Simulation summary

Within GGA-PBE, the (100) facet of InGaAlAs3 (Imm2) (6.2 Å slab) is found to have an ionization potential (IP) of 4.9 eV.
Within GGA-PBEsol, a nanosheet of WMo2S6 is found to have an ionization potential (IP) of 5.9 eV.
Within DFT-LDA, a nanosheet of MoWTe4 (C2/m) (1L) is found to have an ionization potential (IP) of 5.1 eV.
The (11-20) surface of ScTlS2 (P63/mmc) (9.3 Å film) was studied in r²SCAN, where its ionization potential (IP) equals 4.5 eV.
A sheet of α-SnSe (Pnma) (1 layer) was studied in DFT-LDA, where its ionization potential (IP) equals 4.6 eV. Measurements on SnSe (orthorhombic (GeS-type, Pnma)) find an ionisation energy of 4.92 eV ((100) face, XPS secondary cut-off).
A film with its surfaces parallel to the (010) planes of InI (approximately 12 Å thick, with Na on the outermost In sites) was studied in HSE06@PBE, where its ionization potential (IP) equals 4.4 eV.
Within PBE+D3(BJ), the (110) surface of CsRbSnBr6 (F-43m) (7.9 Å film) is found to have an ionization potential (IP) of 6.4 eV.
Within GGA-PBEsol, the (10-10) surface of Mg3Zn2CdO6 (P31m) (10.0 Å film) is found to have an ionization potential (IP) of 5.9 eV.
Within r²SCAN, the (10-10) facet of In6PN5 (P31m) (5.5 Å slab) is found to have an ionization potential (IP) of 5.2 eV.
Within revPBE, a nanosheet of Sn2Pt2Se3S5 (remark: doubtful) is found to have an ionization potential (IP) of 5.5 eV.
Within PBE0@PBE, the (110) facet of zinc-blende SiGe (5.9 Å film with H-terminated surfaces) is found to have an ionization potential (IP) of 5.4 eV.
Within GGA-PBE, the (010) facet of In3P2Sb (Imm2) (12.9 Å slab) is found to have an ionization potential (IP) of 4.6 eV.